Simulation summary

PBEsol gives the (0 0 1) face of wilkmanite (trinickel tetraselenide) [C2/m] (5.3 Å film) an electron work function of 5.2 eV.

r2SCAN predicts that the (110) surface of 3C-SiC [F-43m] (6.2 Å film, hydrogen-capped) has an ionization potential of 5.4 eV.

revPBE+D3(BJ) predicts that a nanosheet of InGaSeTe [R3m] (1 layer) has a calculated Eg^dir of 1.828 eV.

PBE+D3(BJ) gives Sb incorporated on the P sublattice in palladium thiophosphate [P3̄m1] (1 in 4) a cell parameter a of 6.821 Å, a lattice constant c of 7.391 Å, a ⟨dNN⟩ (dopant site, 4-fold coordination) of 2.407 Å and a volume change per atom of 2.783 %.

In the lab, LiSrSb (Pnma) shows a = 8.044, b = 4.816, c = 8.455 Å (diffraction, on the paper's own axes). r2SCAN gives the lithium strontium antimonide LiSrSb [Pnma] a cell parameter a of 8.071 Å, a length of lattice vector b of 4.830 Å and a lattice constant c of 8.499 Å.

PET-OMat-S (machine-learned potential) gives Li₂Zn₂AsP [P4̄m2] a ΔH_mix relative to LiZnP (F4̄3m) and LiZnAs (F4̄3m) of 5.002 meV per atom.

LAK gives a neutral Si vacancy (site 1 of 5) in Si5C [P-6m2] (36-atom cell, Si-rich) (remark: doubtful: it includes the strain energy of another functional's geometry) an energy of formation of 1.9 eV.

PBEsol gives Ti incorporated on the Ta sublattice in LiNbO3-type lithium tantalate (1 in 8) a cell parameter a of 5.134 Å, a lattice constant c of 13.77 Å, a ⟨dNN⟩ (dopant site, 6-fold coordination) of 1.969 Å and a volume change per atom of -0.462 %.

PBEsol predicts that the (010) surface of HfZrO4 [Pc] (5.0 Å film) has a surface energy σ of 1.7 J/m².

PBEsol predicts that the (100) surface of YZnAsO [P4/nmm] (7.9 Å film) has an ionization potential of 3.7 eV.

HSE06 predicts that a neutral As vacancy (next to 6 Ag and 3 Ca) in CaAgAs [P31m] (27-atom cell) (remark: doubtful) has a cell spin magnetic moment of 0.000 μB and a maximum local spin moment of 0.000 μB.

LDA gives a neutral Pd-on-Cu antisite (site 1 of 3) in PdAu4Cu3Sn4 [C2/m] (36-atom cell, from the pure elements) an energy of formation of -0.7 eV.

HSEsol predicts that Pb incorporated on the Ga sublattice (next to 3 As and 1 Sb) in Ga₃SbAs₂ [P3m1] (8.33% Pb) (remark: doubtful) has a cell spin magnetic moment of 0.000 μB and a maximum local spin moment of 0.000 μB.

PBE+D3(BJ) predicts that a neutral Sb vacancy in In₂GaAs₂Sb [P3̄m1] (under -0.8% of biaxial strain in the (0001) plane (on the ordered crystal's own axes), 24-atom cell) has an average DOS within approximately ±0.4 eV of the Fermi level of 0.442 states/eV per atom.

PBE predicts that L12 PdCu3 [Pm-3m] has a bulk modulus K of 149 GPa.

PBEsol predicts that Cd2SeTe [P3m1] (remark: doubtful: it includes the strain energy of another functional's geometry) has a formation energy per atom of -0.4 eV/atom.

r2SCAN predicts that a nanosheet of GST124 [R3m] (1 layer) has a calculated Eg^dir of 0.620 eV.

WC predicts that the La-Al-Ru compound LaAlRu [Imma] has an average DOS within approximately ±0.4 eV of the Fermi level of 0.738 states/eV per atom.

PBE gives the (110) surface of Mg2CdZnO4 [P4mm] (4.4 Å film) an ionization potential of 5.1 eV.

PBEsol gives a neutral Sc vacancy in scandium aluminum nitride ScAlN₂ [C2/m] (32-atom cell) an average outward displacement of the defect's nearest neighbors of 0.092 Å and a largest atomic shift in the host crystal of 0.124 Å.

PBEsol predicts that the (1 0 0) face of KAgSb₂S₄ [C2] (10.2 Å film) has an ionization potential of 5.0 eV.

r2SCAN gives a neutral In-on-Ga antisite (site 2 of 3) in Cu4InGa3O8 [P2/m] (32-atom cell, from the pure elements) an energy of formation of 1.3 eV.

LDA predicts that Hg₂SeS [P4̄m2] has a ΔH_mix relative to HgS (F4̄3m) and HgSe (F4̄3m) of 4.365 meV per atom.

LDA predicts that K₄Na₄Si₃GeAs₈ [C2] (remark: doubtful: it includes the strain energy of another functional's geometry) has a ΔH_mix relative to KNaGeAs₂ (Ima2) and KNaSiAs₂ (Ima2) of 0.420 meV per atom.

In the lab, ZnS0.2Se0.8 (P63mc) shows a band gap of 2.84 eV (nanostructure, UV-vis absorption edge). LDA predicts that a neutral Se vacancy (site 1 of 4) in Zn₅SSe₄ [Cm] (30-atom cell) has a calculated widest gap in the density of states around EF of 1.151 eV and a calculated occupied-unoccupied gap of 1.151 eV.

In experiments on Ge (Ia-3), the density is 5846 kg/m³ (δ, cubic, metastable, decompressed from high pressure) and a = 6.932 Å. PBE predicts that germanium [Ia3̄] has a D_calc of 5.487 g cm⁻³, a ⟨dNN⟩ of 2.478 Å, a cell parameter a of 7.059 Å and an average distance d_avg from Ge to the 4 nearest atoms of 2.524 Å.

PBEsol gives a neutral Cu vacancy in Cu₃TeS₃Cl [R3m] (32-atom cell, from the pure elements) (remark: doubtful: it includes the strain energy of another functional's geometry) an energy of formation of 0.6 eV.

PBEsol gives the (0 1 0) face of GeSiC [Imm2] (3.4 Å film) a ⟨dNN⟩ of 1.953 Å, a separation of the film's two opposite outermost atomic planes of 5.667 Å and a separation of the closest pair of atoms of 1.880 Å.

PBEsol predicts that a neutral Al interstitial in Ga3Al3N5P [P3m1] (36-atom cell) has an average DOS within approximately ±0.4 eV of the Fermi level of 0.107 states/eV per atom.

PBEsol predicts that Se substituting for Te in rock-salt PbTe [Fm-3m] (1 in 16) has a cell parameter a of 6.426 Å, a ⟨dNN⟩ (dopant site, 6-fold coordination) of 3.128 Å and a volume change per atom of -0.884 %.

In experiments on CoSi2 (Fm-3m), the work function is 4.4 eV. PBE gives the (1 1 1) face of fluorite-type cobalt disilicide (6.1 Å film) an electron work function of 5.1 eV.

PBEsol gives Na3Y2InS6 [C2/m] a D_calc of 3.534 g cm⁻³, a ⟨dNN⟩ of 2.720 Å, a cell parameter a of 6.732 Å, a length of lattice vector b of 11.66 Å, a lattice constant c of 6.998 Å and a conventional unit-cell parameter β of 108.7 deg.